According to r2SCAN+rVV10, the lead bismuth selenide PbBi₂Se₄ (space group R3̄m) has a D_calc of 7.68 g/cm3, a formation energy with respect to competing phases of 1 meV per atom and a cohesion energy of 3.20 eV per atom.
According to PBE, intermetallic HoAu₄ (space group P2₁/m) has a mean atomic volume of 19.6 Å^3/atom. When HoAu4 (I4/m) is measured, the volume is 18.48 Å³/atom (diffraction).
At the r2SCAN+U level, KBaFeRhO6 (space group F-43m) shows a maximum local magnetic moment of 3.88 μB and a saturation magnetic polarisation J_s of 0.00 T.
According to r2SCAN, UON (space group P4/nmm) has a D_calc of 11.69 g/cm3, a formation energy with respect to competing phases of -6 meV per atom and a cohesion energy of 6.99 eV per atom.
At the r2SCAN+rVV10 level, Eu₂HIF₂ (space group P3̄m1) shows an E_form of -2.71 eV per atom.
At the PBE level, the nickel platinum fluoride NiPtF₆ (space group Fdd2) shows a mean atomic volume of 15.8 Å^3/atom. Measurements on NiPtF6 (R-3) find a volume of 12.00 Å³/atom (diffraction).
According to PBE, the cesium palladium phosphide CsPdP (space group P4/nmm) has a D_calc of 4.14 g/cm3, a cohesion energy of 3.08 eV per atom and a DOS(E_F) of 0.73 per eV per atom.
At the r2SCAN, calibrated level, FeF3 (space group Im-3) (element: Fe) shows a ⁵⁷Fe isomer shift of 0.59 mm/s.
At the PBE level, Cs5GdS4 (space group P-42m) shows a D_calc of 2.81 g/cm3, a formation energy with respect to competing phases of 131 meV per atom and a cohesion energy of 3.17 eV per atom.
According to PBE, the praseodymium cobalt silicide PrCoSi₃ (space group I4mm) has a mean atomic volume of 16.6 Å^3/atom.
At the PBE level, the vanadium molybdenum carbide VMoC₂ (space group P6₃/mmc) shows a total magnetic moment per atom of 0.00 μB/atom.
According to HSE06, CeLaTeF₄ (space group R3m) has a maximum local magnetic moment of 0.95 μB, a saturation magnetic polarisation J_s of 0.09 T and an energy change from FM to the most stable non-FM ordering of 0.0 meV per magnetic atom.